At the SevenNet-0 (machine-learned potential) level, NbRu$_{4}$Al$_{3}$ (No. 47) shows a volume of 14 Å³/atom. According to LDA, Cs$_{3}$KH$_{4}$ (No. 65) has a bulk modulus of 15 GPa. According to r2SCAN, Mg$_{3}$CdS$_{4}$ (No. 215) (-1.5% uniaxial strain along [001]) has a density of 2.807 g/cm³, a mean distance to the nearest neighbour of 2.459 Å, a shortest distance from Mg to its first shell of neighbours of 2.447 Å, a longest distance from Mg to its first shell of neighbours of 2.447 Å and a mean transverse strain of 0.628 %. At the r2SCAN level, CaZn$_{7}$O$_{8}$ (No. 156) (+2.25% biaxial strain in the (10-10) plane, other dimensions held) shows a static permittivity of 10. According to PBEsol, Ga2Al2As3Sb (R3m) (remark: without LO-TO splitting) has a top optical phonon of 355 cm-1. According to r2SCAN+SOC, ScIrAg$_{6}$ (No. 225) has a volume of 17 Å³/atom. According to LDA (VWN), Hf$_{2}$TaCN$_{2}$ (No. 107) has a density of states within about 0.2 eV of the Fermi level of 0.270 states/eV per atom. At the PBEsol level, Na$_{3}$TaO$_{4}$ (No. 12) shows a bulk modulus of 83 GPa. In experiments on Si (Ia-3), the volume is 18.26 Å³/atom (diffraction). At the BEEF-vdW level, Si (No. 206) shows a volume of 18 Å³/atom. According to WC, Sc$_{2}$InYN$_{4}$ (No. 166) has a mean electron mass of 0.38 m_e. According to MACE-MPA-0 (machine-learned potential), BaInAu$_{2}$Zn (No. 119) (remark: without LO-TO splitting) has a top optical phonon of 121 cm-1. According to LDA, MgHgS2 (I41/amd) has an energy of formation of -1.0 eV/atom.